First-principles data

Ru2Al3 (I4/mmm) by r2SCAN meta-GGA → basal-plane resistivity due to electron-phonon scattering at 300 K 6.430 μΩ·cm, e-ph resistivity at 300 K (I ∥ c) 21.37 μΩ·cm, dimensionless electron–phonon coupling λel-ph 0.163, mean free path le of conduction electrons at 300 K 22.02 nm
HfNbN (P4/nmm), on the lattice of TaNbN by DFT (PBEsol) → basal-plane resistivity due to electron-phonon scattering at 300 K 49.14 μΩ·cm, e-ph resistivity at 300 K (I ∥ c) 86.01 μΩ·cm, dimensionless electron–phonon coupling λel-ph 1.202, mean free path le of conduction electrons at 300 K 2.348 nm
Mo₂W (I4/mmm), in the unit cell of TiMo₂ by DFT (PBEsol) → basal-plane resistivity due to electron-phonon scattering at 300 K 5.595 μΩ·cm, e-ph resistivity at 300 K (I ∥ c) 5.986 μΩ·cm, dimensionless electron–phonon coupling λel-ph 0.386, mean free path le of conduction electrons at 300 K 13.32 nm
NbMoCSi (P3m1), on the lattice of WMoCSi by DFT (PBEsol) (remark: doubtful) → basal-plane resistivity due to electron-phonon scattering at 300 K 91.52 μΩ·cm, e-ph resistivity at 300 K (I ∥ c) 82.33 μΩ·cm, dimensionless electron–phonon coupling λel-ph 1.217, mean free path le of conduction electrons at 300 K 1.461 nm
AlB2-type hafnium diboride by DFT (PBEsol) → basal-plane resistivity due to electron-phonon scattering at 300 K 4.405 μΩ·cm, dimensionless electron–phonon coupling λel-ph 0.122, mean free path le of conduction electrons at 300 K 49.12 nm [experimental value: resistivity 8.8 μΩ cm (hexagonal, 298 K)]
C₂TaTi (P4/mmm) by r2SCAN meta-GGA → basal-plane resistivity due to electron-phonon scattering at 300 K 15.59 μΩ·cm, e-ph resistivity at 300 K (I ∥ c) 14.68 μΩ·cm, dimensionless electron–phonon coupling λel-ph 0.528, mean free path le of conduction electrons at 300 K 6.431 nm
hexagonal niobium diboride, under uniaxial strain of -1% in the [0001] direction by DFT (PBEsol) → basal-plane resistivity due to electron-phonon scattering at 300 K 8.347 μΩ·cm, e-ph resistivity at 300 K (I ∥ c) 7.666 μΩ·cm, dimensionless electron–phonon coupling λel-ph 0.681, mean free path le of conduction electrons at 300 K 8.221 nm [experimental value: unstrained NbB2 (AlB2 type, P6/mmm): resistivity 32 μΩ cm (298 K); unstrained NbB2 (P6/mmm): resistivity 12 μΩ cm (295 K, handbook value), electron–phonon coupling constant 0.36 (polycrystal, by McMillan's formula, McMillan formula from calorimetric Tc and Debye temperature)]
CuNiSn₂ (P-3m1) by DFT (PBEsol) → basal-plane resistivity due to electron-phonon scattering at 300 K 5.555 μΩ·cm, e-ph resistivity at 300 K (I ∥ c) 10.12 μΩ·cm, dimensionless electron–phonon coupling λel-ph 0.275, mean free path le of conduction electrons at 300 K 15.31 nm
CHfMo (P3m1) by r2SCAN meta-GGA (remark: doubtful) → basal-plane resistivity due to electron-phonon scattering at 300 K 121.5 μΩ·cm, e-ph resistivity at 300 K (I ∥ c) 167.7 μΩ·cm, dimensionless electron–phonon coupling λel-ph 0.462, mean free path le of conduction electrons at 300 K 2.744 nm
AgPt (P4/mmm), in the unit cell of PtZn by DFT (PBEsol) → basal-plane resistivity due to electron-phonon scattering at 300 K 4.033 μΩ·cm, e-ph resistivity at 300 K (I ∥ c) 3.627 μΩ·cm, dimensionless electron–phonon coupling λel-ph 0.205, mean free path le of conduction electrons at 300 K 26.82 nm
hexagonal tantalum diboride by DFT (PBEsol) → basal-plane resistivity due to electron-phonon scattering at 300 K 9.556 μΩ·cm, e-ph resistivity at 300 K (I ∥ c) 9.450 μΩ·cm, dimensionless electron–phonon coupling λel-ph 0.865, mean free path le of conduction electrons at 300 K 6.614 nm [experimental value: resistivity 14 μΩ cm (298 K, probably sintered sample), resistivity 33 μΩ cm (AlB2 type)]
C16 NiZr₂, in the unit cell of Zr₂Si by DFT (PBEsol) → basal-plane resistivity due to electron-phonon scattering at 300 K 89.25 μΩ·cm, e-ph resistivity at 300 K (I ∥ c) 101.5 μΩ·cm, dimensionless electron–phonon coupling λel-ph 0.762, mean free path le of conduction electrons at 300 K 1.852 nm
Al₂MoN₂Zr₃ (P3m1), in the unit cell of Ti₃MoAl₂N₂ by DFT (PBEsol) → basal-plane resistivity due to electron-phonon scattering at 300 K 18.75 μΩ·cm, e-ph resistivity at 300 K (I ∥ c) 190.8 μΩ·cm, dimensionless electron–phonon coupling λel-ph 0.285, mean free path le of conduction electrons at 300 K 8.076 nm
rutile-type rhodium dioxide, P = 6 GPa by DFT (PBEsol) → basal-plane resistivity due to electron-phonon scattering at 300 K 8.805 μΩ·cm, e-ph resistivity at 300 K (I ∥ c) 11.71 μΩ·cm, dimensionless electron–phonon coupling λel-ph 0.171, mean free path le of conduction electrons at 300 K 12.59 nm [experimental value: RhO2 (P42/mnm): resistivity 80 μΩ cm (film, 295 K)]
CoTa₂ (I4/mcm) by DFT (PBEsol) → basal-plane resistivity due to electron-phonon scattering at 300 K 39.51 μΩ·cm, e-ph resistivity at 300 K (I ∥ c) 39.55 μΩ·cm, dimensionless electron–phonon coupling λel-ph 0.452, mean free path le of conduction electrons at 300 K 3.488 nm
Cu₃Ni (P-6m2) by DFT (PBEsol) → basal-plane resistivity due to electron-phonon scattering at 300 K 2.927 μΩ·cm, e-ph resistivity at 300 K (I ∥ c) 3.986 μΩ·cm, dimensionless electron–phonon coupling λel-ph 0.128, mean free path le of conduction electrons at 300 K 26.75 nm [experimental value: Cu0.75Ni0.25 (alloy, Fm-3m): resistivity 30.6 μΩ cm (polycrystal, 293 K, annealed, nominal composition)]